Calculated properties

1. ZrInI6 (No. 5): DFT-HSE06 calculated bandgap 0.4 eV
2. TaCu3Te2Se2 (No. 35): DFT-HSE06 calculated bandgap 1.8 eV
3. InNi3 (No. 139): DFT-r2SCAN calculated bandgap 0.0 eV [measured: InNi3 (P63/mmc): band gap = 0 eV (a metal, no gap)]
4. RhNiCoTa (No. 47): DFT-r2SCAN calculated bandgap 0.0 eV
5. Sc3ZrCu8 (P3m1): DFT-r2SCAN calculated bandgap 0.0 eV
6. antifluorite potassium hexachloropalladate(IV): DFT-HSE06 calculated bandgap 2.2 eV
7. TaRuOsAl (F-43m): DFT-HSE06 calculated bandgap 0.4 eV
8. SnNaKS3 (No. 63): DFT-HSE06 calculated bandgap 1.9 eV
9. CrRbP2Se7 (No. 5): DFT-HSE06 calculated bandgap 2.3 eV
10. TiCs3Br6 (No. 15): DFT-HSE06 calculated bandgap 2.7 eV
11. PtY8P3Se4 (No. 166): DFT-r2SCAN calculated bandgap 0.0 eV
12. SrVB2O6 (No. 2): DFT-HSE06 calculated bandgap 2.9 eV
13. Zr(C2O4)(OH)2 (No. 15): DFT-HSE06 calculated bandgap 5.1 eV
14. C14H18O3 (No. 1): DFT-HSE06 calculated bandgap 5.4 eV
15. HgCaSrAs2 (No. 36): DFT-HSE06 calculated bandgap 0.8 eV
16. Ba2HfS4 (I4/mmm): DFT-HSE06 calculated bandgap 1.6 eV